DFT results

| Crystal | Symmetry | Case | observed | Theory | Heat of formation [eV/atom] |
|---|---|---|---|---|---|
| Cu2TaO4 | P21/c | - | - | r2SCAN+rVV10 | -1.85 |
| BaYGe₂ | Cmcm | - | - | DFT (r2SCAN) | -0.79 |
| AlTiN | R3m | - | - | DFT (r2SCAN) | -1.26 |
| PtHf4N3 | P63/mmc | - | - | DFT-PBEsol | -1.59 |
| ScBe₄C₂N | R3m | - | - | r2SCANh | -0.72 |
| Fe2CoGa5 | P4/mmm | - | - | DFT (r2SCAN) | 0.01 |
| Y₂Ti₂O₇ | C2/m | - | Y2Ti2O7 (Fd-3m): formation enthalpy -3870 kJ/mol (powder, 298.15 K, oxide melt solution calorimetry) | DFT-PBEsol | -3.40 |
| HfSnMoTe6 | P-3 | no spin | - | r2SCAN+rVV10 | -0.46 |
| Sc₃AsSe₆ | Cm | - | - | r2SCAN+rVV10 | -1.41 |
| LaY2P3 | P21/m | - | - | r2SCAN+rVV10 | -1.84 |
| CrNiC | R3̄m | - | - | DFT (r2SCAN) | 0.25 |
| alpha-Fe | - | - | - | DFT (r2SCAN) | 0.00 |
| Cs3Bi2CuS5 | P2/c | - | - | r2SCANh | -0.87 |
| Au₂ZrOSe₄ | P6₃/mmc | - | - | r2SCAN+rVV10 | -0.78 |
| Cr3ZnB | P4mm | - | - | DFT (r2SCAN) | 0.24 |
| K₂NaMnH₆ | Fm3̄m | - | - | DFT (r2SCAN) | -0.23 |
| SrMo₂O₅ | Cccm | - | - | DFT (r2SCAN) | -2.42 |
| Sr₂YSnN₃ | P2₁/m | - | - | DFT (r2SCAN) | -0.98 |
| ScB3S6 | P-6c2 | - | - | r2SCAN+rVV10 | -0.85 |
| Na₃Zr₂ClO₆ | Cm | - | - | DFT (r2SCAN) | -2.50 |
| ZnV₅(PO₄)₄ | C2/m | - | - | r2SCAN+U | -2.39 |
| LiMgIrH6 | P-31c | - | - | DFT (r2SCAN) | -0.39 |
| HfTi₃O₅ | P1 | - | - | r2SCAN+U | -2.91 |
| BaZrWN₄ | C2/m | - | - | DFT (r2SCAN) | -1.26 |
| Cu₂RuO₅ | P2₁/c | - | - | DFT (r2SCAN) | -0.81 |
| YMo2N5 | C2/c | - | - | DFT (r2SCAN) | -0.92 |
| Sc₂InN₂ | Pmmn | - | - | DFT (r2SCAN) | -1.71 |
| YAu4P2F | Pmmn | - | - | r2SCAN+rVV10 | -0.87 |
| Sn(NO3)2 | P213 | - | - | r2SCAN+rVV10 | -0.57 |
| BiSeO₂ | P1̄ | - | - | r2SCAN+rVV10 | -1.04 |
| YGa3O6 | Pna21 | - | - | DFT (r2SCAN) | -2.49 |
| Li3FeN2 | P-4m2 | - | - | DFT (r2SCAN) | -0.51 |